formula; space group; system; theory; remark; result; measured
Ba3MgIr2; Fd-3m; -; r2SCAN+rVV10; -; heat of formation 0.0 eV atom⁻¹; -
Mg7Be15In2Te24; P1; spin-restricted; HSEsol; -; theoretical bandgap energy 1.0 eV; -
NaPt2Al4; P-3m1; -; DFT (r2SCAN); -; average volume per atom 20 Å³ per atom; -
V3Pd; P4/nmm; -; DFT (r2SCAN); -; average volume per atom 14 Å³ per atom; V3Pd (Pm-3n): volume = 14.07 Å³/atom (diffraction)
(210)-oriented Y2W3O12 surface; P213; -; DFT (r2SCAN); perhaps lowered by a distortion; surface formation energy 0.7 J/m²; -
CaTi6VN8; Fm-3m; -; DFT (r2SCAN); -; "calculated density 5.19 g cm⁻³; E_compound − E_competing phases 76 meV atom⁻¹; atomization energy per atom 6.30 eV atom⁻¹; DOS(E_F) 0.36 per eV per atom"; -
Y7Cu16GaO32; P2; -; hybrid DFT (HSE06); -; "site magnetic moment (max.) 0.71 Bohr magnetons; μ_0M_s 0.00 T; min(E_non-FM) − E_FM -2.1 meV per magnetic atom"; -
rutile RuO2; -; -; r2SCAN+Gutzwiller; -; "mass enhancement in the Gutzwiller approximation 1.09; Gutzwiller rms local moment √⟨m_z²⟩ at the most magnetic site 1.46 Bohr magnetons"; -